Calculated properties

Compound	Space group	Case	experiment	Theory	Remark	Result
famatinite-type In3GaAs4	I-42m	-	-	PBEsol	-	atomic volume 26.7 Å3/atom
Al2Se5	C2/m	-1% uniaxial strain along [010]	-	r2SCAN+D3(BJ)	-	atomic volume 24.8 Å3/atom
VAl	Cmmm	-	-	PBEsol	without LO-TO splitting	ω_max(Γ) 337 cm⁻¹
WN	Pm-3m	(001) biaxial strain, ε = -1%	unstrained WN (P-6m2): volume 10.23 Å³/atom (diffraction)	HSE06	-	atomic volume 11.2 Å3/atom
Zn3Cd3S5Se	P3m1	-	-	Stillinger-Weber (force field)	-	modulus of rigidity (Hill average) 38.10 GPa; Young's modulus E in the Hill approximation 97.80 GPa; elastic modulus C11 130.0 GPa; elastic modulus C12 48.45 GPa; elastic modulus C13 46.38 GPa; elastic modulus C33 135.0 GPa
Pd2SrRaO6	P3m1	-	-	PET-MAD-S 1.6 (machine-learned potential)	-	B0 74 GPa
Ga2Al3P3As2	R3m	-	-	r2SCAN+rVV10	-	atomic volume 21.2 Å3/atom
Pt3Co	C2/m	-	-	HSE12s	-	min. optical phonon freq. at Γ (imag. as negative) 85.62 cm⁻¹
SnSrS2	R-3m	-	-	vdW-DF2	-	electron band mass 0.28 m_e
TiTa2VC3	R3m	-	-	HSE06	-	computed band gap 0.00 eV
Ga4Mo2Ti5Hf	C2/m	(001) biaxial strain, ε = +0.8%	-	OFR2	-	computed band gap 0.00 eV
Pt3Ru2	R-3m	(0001) biaxial strain, ε = +1.6%	-	r2SCAN	-	atomic volume 14.9 Å3/atom
KSeO2F	P2_1/m	-	-	PBEsol	-	atomic volume 18.3 Å3/atom
SnTiBa2O6	Fm-3m	pressure: 3 GPa	-	r2SCAN	-	lattice parameter a 8.086 angstrom; calculated density 6.749 g cm⁻³; mean distance to the closest neighbouring atom 2.161 angstrom; shortest Ti nearest-neighbour distance 1.974 angstrom; distance from titanium to the furthest atom in its first coordination sphere 1.974 angstrom; relative volume variation -1.690 %
Ir2MnTa	I-4m2	-	-	HSE06	not the ground state	ΔEf -0.51 eV/atom
WMo8	I4/mmm	+1.2% biaxial strain in the (100) plane	-	PBEsol	-	atomic volume 15.6 Å3/atom
BiCdInCl6	P312	-	-	PBEsol	-	atomic volume 30.9 Å3/atom
Al4SrS7	C2/c	-1% [010] uniaxial strain	-	r2SCAN	-	lattice parameter a 16.49 angstrom; cell length b 10.78 angstrom; c-axis length 6.825 angstrom; calculated density 2.396 g cm⁻³; mean distance to the closest neighbouring atom 2.289 angstrom; shortest Sr nearest-neighbour distance 2.943 angstrom
MoNbV6	Amm2	-	-	r2SCAN	-	EPC constant λ 1.343; mean free path le of conduction electrons at 300 K 1.616 nm
GaSc3N	Pm-3m	-	-	vdW-DF2	-	density of states within about 0.2 eV of the Fermi energy 0.506 states/eV per atom
TiAuIn	P63/mmc	-	-	PET-OMat-S (machine-learned potential)	-	min. optical phonon freq. at Γ (imag. as negative) 49.78 cm⁻¹
Al2Pt3Ni5	Pm	-	-	r2SCAN	-	mean separation ⟨d⟩ between nickel and its 12 closest neighbors 2.595 angstrom; mean separation ⟨d⟩ between platinum and its 12 closest neighbors 2.625 angstrom
chalcopyrite AlCuSe2	-	+2.25% [110] uniaxial strain, lateral dimensions fixed	unstrained AlCuSe2 (chalcopyrite, I-42d): band gap 2.65 eV (110 K, direct)	r2SCAN	-	computed Eg (direct) 1.375 eV
CuNiCo	P4mm	-	-	EAM (force field)	-	B0 158 GPa